Within DFT (PBE), HfTaC2 [R-3m] is found to have a volume per atom of 11.8 A^3/atom. monoclinic BiSbSeTe2 [Cm] (-1% biaxial strain in the (001) plane) was studied in r2SCAN0, where its theoretical minimum direct band gap equals 1.112 eV. Within HSE06+D3(BJ)-ATM, tetragonal WIn2O6 [P42/mnm] (+1% biaxial strain in the (001) plane) is found to have a theoretical electronic band gap of 2.95 eV. cubic BiNaSe2 [Fd-3m] was studied in DFT (PBE), where its ΔE relative to the R-3m configuration equals 1.753 meV atom⁻¹. Sc2RuFe3 [P63/mmc] was studied in DFT (PBE), where its volume per atom equals 14.6 A^3/atom. Within PBE+D3(BJ), trigonal WMoS3Te [P3m1] is found to have a volume per atom of 18.8 A^3/atom. Experimentally, ZnO (P63mc) has a highest zone-centre phonon of 552 cm⁻¹ (the silent B1 mode, at 10 K, by inelastic neutron scattering, on a single crystal). rock-salt ZnO [Fm-3m] (+2% uniaxial strain along [110]) was studied in rigid-ion Morse (force field) (remark: without LO-TO splitting), where its highest-frequency Γ mode without LO–TO splitting equals 358 cm-1. As measured, Ag (Fm-3m) has a volume of 17.05 Å³/atom (293 K, diffraction). fcc Ag was studied in AM05, where its volume per atom equals 16.6 A^3/atom. trigonal Zn2Cd3MgTe6 [P3m1] (-2% biaxial strain in the (0001) plane) was studied in PBE0@PBE, where its theoretical minimum direct band gap equals 2.390 eV. SnGe2O6 [C222] was studied in rigid-ion Morse (force field), where its volume per atom equals 19.2 A^3/atom. Within r2SCAN meta-GGA, monoclinic NbInLu4O10 [Cc] (remark: doubtful: it includes the strain energy of another functional's geometry) is found to have a formation energy of -3.22 eV per atom. Hf2SnSiO8 [I-4m2] (+1% biaxial strain in the (100) plane) was studied in SevenNet-l3i5 (machine-learned potential), where its volume per atom equals 12.4 A^3/atom. Experimentally, MgO (Fm-3m) has a band gap of 7.77 eV (reflectance). Within GW (G0W0@LDA), wurtzite MgO [P63mc] is found to have a theoretical electronic band gap of 6.00 eV. rhombohedral VLiF3 [R-3] was studied in DFT (PBEsol), where its unit-cell parameter a equals 4.828 angstrom, its c-axis length equals 15.07 angstrom, its density equals 3.762 g/cm3 and its ⟨dNN⟩ equals 1.933 angstrom. orthorhombic MoSiO4 [Cmmm] (on the lattice of MoGeO4) was studied in DFT (PBE), where its ⟨dNN⟩ equals 1.894 angstrom and its average distance from the Si site to its 6 nearest neighbors equals 1.864 angstrom. monoclinic Lu4O3S3 [Cm] was studied in DFT (PBE) (remark: doubtful), where its electron band mass equals 1.17 mₑ. BaSrZrHfO6 [Pmmm] (at 7.5 GPa) was studied in PBE0@PBE, where its theoretical electronic band gap equals 6.04 eV. Within PBEsol0, trigonal InGaBN3 [P3m1] is found to have a theoretical minimum direct band gap of 2.678 eV. Within PBE+D3(BJ), VOF3 [Pnc2] (-1.5% biaxial strain in the (100) plane) is found to have a theoretical electronic band gap of 2.16 eV. In experiments on MgSe (phase not stated), the formation enthalpy is -272.9 kJ/mol. Within DFT (PBE), NiAs-type MgSe is found to have a formation energy of -1.29 eV per atom. Measurements on ZnS (phase not stated) find a static permittivity of 8.32 (298 K, eps11, clamped, at 10 kHz). Within DFT (PBEsol), 2H-ZnS is found to have a static εr of 8.8. trigonal CuAg2Co5 [P3m1] was studied in EAM (force field), where its volume per atom equals 12.9 A^3/atom. orthorhombic Ir2ClBr5 [Amm2] was studied in PET-OMAD-S (machine-learned potential) (remark: doubtful: it includes the strain energy of another functional's geometry), where its formation energy equals -0.37 eV per atom. orthorhombic GaIn3Sb2P2 [Cmm2] (at 1 GPa) was studied in DFT (PBEsol), where its unit-cell parameter a equals 8.506 angstrom, its length of lattice vector b equals 8.595 angstrom, its c-axis length equals 6.078 angstrom, its density equals 5.379 g/cm3, its ⟨dNN⟩ equals 2.527 angstrom and its shortest bond length from Ga to its first coordination sphere equals 2.417 angstrom. Within DFT (PBEsol), V3Te2Se [P-6m2] is found to have a volume per atom of 18.6 A^3/atom. Within DFT (PBEsol), tetragonal SnAl2SrO6 [I-42m] (at 2 GPa) is found to have a mh* (harmonic average over directions) of 1.156 mₑ. Within DFT (PBE), rhombohedral Fe2PBr [R-3m] is found to have a volume per atom of 15.4 A^3/atom. Within RPBE, KNbO3 [Pm-3m] (remark: doubtful) is found to have an electron band mass of 0.40 mₑ. monoclinic Ta2InLuO8 [P2] (+1.5% biaxial strain in the (001) plane) was studied in PET-OMat-S+D3(BJ) (machine-learned potential), where its energy relative to the unstrained structure equals 4.615 meV atom⁻¹ and its mean biaxial stress (tension positive) equals 3.911 GPa. Within PET-OMat-S (machine-learned potential), rhombohedral V3Al3P8 [R3] (remark: without LO-TO splitting) is found to have a highest-frequency Γ mode without LO–TO splitting of 447 cm-1. Within DFT (PBE), Fe3N4 [Fd-3m] (remark: doubtful) is found to have a formation energy of 0.19 eV per atom. Within PET-OMat-S (machine-learned potential), trigonal Ge2ScGaTe5 [P3m1] (remark: doubtful: it includes the strain energy of another functional's geometry) is found to have a formation energy of -0.42 eV per atom.